Calculations on ScAlBi2O6 (Cm) with PBEsol yield a volume of 13.1 Å³/atom.

Calculations on SrSnSeO6 (P312) with PBEsol+D3(BJ) yield a volume of 13.7 Å³/atom.

With HSE06, we obtain for BaLa2Ir (R3m) a volume of 41.4 Å³/atom.

Calculations on CdMgZnSSe2 (Cc) with MACE-MPA-0 (machine-learned potential) yield a volume of 25.6 Å³/atom.

With r2SCAN, we obtain for ordered In0.4Ga0.6As (I-4m2) a volume of 25.0 Å³/atom.

With r2SCAN, we obtain for CsGdO2 (P6_3/mmc) a volume of 19.1 Å³/atom.

With BLYP, we obtain for In4GaAl3P8 (P-4m2) a volume of 24.6 Å³/atom.

Measurements on SiO2 (P3221) find a volume of 12.54 Å³/atom (diffraction). Calculations on SiO2 (P21/c) with PBEsol yield a volume of 14.8 Å³/atom.

Experimentally, PbO2 (P42/mnm) has a volume of 13.88 Å³/atom (diffraction). Calculations on pyrite-type PbO2 (Pa-3) with WC yield a volume of 13.3 Å³/atom.

Calculations on Ba4BiTe2Br (I4/mmm) with B1WC yield a volume of 41.6 Å³/atom.

With MACE-MPA-0 (machine-learned potential), we obtain for Pd7Cd (Fm-3m) (-1.2% strain applied along the [110] axis) a volume of 16.0 Å³/atom.

Calculations on Ca3Mg3In2 (P-62m) with PET-OMAD-S (machine-learned potential) yield a volume of 28.6 Å³/atom.

Calculations on AgIn3Sb2Te2 (P-4m2) (+3% biaxial strain in the (001) plane) with r2SCAN yield a volume of 35.4 Å³/atom.

Experiment gives Pt3Sn (Pm-3m) a volume of 16.00 Å³/atom (diffraction). Calculations on Cu3Au-type Pt3Sn with PBEsol yield a volume of 16.1 Å³/atom.

With r2SCAN, we obtain for Ga4NAs2P (I-42m) a volume of 18.7 Å³/atom.

With SevenNet-0 (machine-learned potential), we obtain for Hf2Rh2AsP (P-4m2) a volume of 18.3 Å³/atom.

Experimentally, Ti3Cu4 (I4/mmm) has a volume of 13.86 Å³/atom (diffraction). Calculations on Ti3Cu4 (I4/mmm) with MACE-MPA-0 (machine-learned potential) yield a volume of 14.0 Å³/atom.

With r2SCAN, we obtain for MnCo3Ga2 (P2/m) a volume of 11.7 Å³/atom.

Calculations on BeCd4SeTe4 (Imm2) with PET-OMat-S (machine-learned potential) yield a volume of 31.9 Å³/atom.

Calculations on HfCu (P4/nmm) with r2SCAN yield a volume of 16.7 Å³/atom.

Calculations on ordered GaInTe2.5Se0.5 (Cm) with rVV10 yield a volume of 32.2 Å³/atom.

Experiment gives PbZrO3 (Pbam) a volume of 14.25 Å³/atom (300 K, diffraction). Calculations on rhombohedral PbZrO3 (R3m) with r2SCAN+rVV10 yield a volume of 14.6 Å³/atom.

With SevenNet-0 (machine-learned potential), we obtain for Li2GeSe3 (Imm2) a volume of 24.4 Å³/atom.

With PBEsol, we obtain for Cu2ZnIn2Se4S (Cm) a volume of 23.0 Å³/atom.

With SevenNet-0 (machine-learned potential), we obtain for WPdNi2Ge2 (P4mm) a volume of 13.9 Å³/atom.

With LDA, we obtain for Ca3Al2Te6 (R3) a volume of 35.1 Å³/atom.

With PET-OMAD-S (machine-learned potential), we obtain for AgSbS (C2/m) (under an applied pressure of 3 GPa) (remark: doubtful: it relaxed to a cell whose proportions differ from the given one's by over 8%) a volume of 21.2 Å³/atom.

With BEEF-vdW, we obtain for HfSn3O8 (I-42m) a volume of 11.9 Å³/atom.

Calculations on Ba3Mn2O5 (Immm) with CHGNet 0.3.0 (machine-learned potential) (remark: not the ground state; doubtful: it relaxed to a cell whose proportions differ from the given one's by over 8%) yield a volume of 17.9 Å³/atom.

With PET-OMat-S (machine-learned potential), we obtain for CaPt3Cu2 (P6/mmm) a volume of 17.3 Å³/atom.

Calculations on NbW4TiC6 (P-6m2) with PBEsol yield a volume of 10.5 Å³/atom.

With HISS, we obtain for LaGeS (P4/nmm) a volume of 24.1 Å³/atom.